Simulation summary

crystal; symmetry; case; functional; remark; result; experimental value
SnNb2O6; R3; -; hybrid DFT (HSE06); -; "calculated smallest valence-to-conduction band separation at the same k-point 3.80 eV; calculated band gap in the presence of spin-orbit coupling 3.58 eV"; SnNb2O6 (C2/c): optical gap = 2.33 eV (roughly, with about 2.45 eV in most powders from a flux, at an unstated temperature, by diffuse reflectance)
YAlS3; Pnma; (121) surface plane; DFT (r2SCAN); -; E_surf 0.62 J/m2; -
BiCu2BS4; I-4; (103) surface plane; DFT (r2SCAN); -; E_surf 0.17 J/m2; -
Zn16S17; C2; H interstitial; the study of a defect (r2SCAN, against HSE06's band edges, with one trapped carrier's self-interaction removed); -; defect formation energy (DFE) with E_F at the center of the band gap, under defect-favoring growth conditions 1.34 eV; -
Mn8Ir9Au5Al4; Amm2; (001) surface plane; DFT (r2SCAN); on the first side of (001), next to Au; "activation barrier E_a for H2O(ads) dissociation calculated with the r2SCAN functional 1.57 eV; dissociative adsorption barrier of gas-phase H2O (r2SCAN) 1.33 eV; H2O dissociated-state energy with the fragments next to each other (r2SCAN meta-GGA) 0.90 eV; transition-state (TS) energy for H2O splitting at the r2SCAN level 1.33 eV"; -
LiGa2Al3O8; P4332; -; DFT (r2SCAN); -; average volume per atom 9.2 Å³/atom; -
Li2GeSe2S; Cmc21; -; r2SCAN+rVV10; -; average volume per atom 22.3 Å³/atom; -
Yb4SiTe2; I-42d; (213) surface; DFT (r2SCAN); may be polar; E_surf 0.74 J/m2; -
LiInHf2S6; I41/amd; Cu interstitial; r2SCAN+rVV10; may include the filling of a band; E_bind (single Cu interstitial) -0.06 eV; -
Ta3W12ReN24; P-31m; -; DFT (r2SCAN); -; calculated energy band gap 0.00 eV; -
Pb2BiIr3O11; Pn-3; -; DFT (r2SCAN); -; "max. atomic moment 0.37 μ_B; saturation magnetisation μ_0M_s 0.00 T; abs((N_↑ − N_↓)/(N_↑ + N_↓)) at E_F 0.00 %; ferromagnetic stabilization energy relative to the lowest competing magnetic order -13 meV per magnetic atom"; -
MgCdSe2; P-4m2; -; DFT (r2SCAN); -; E_f -1.12 eV atom⁻¹; -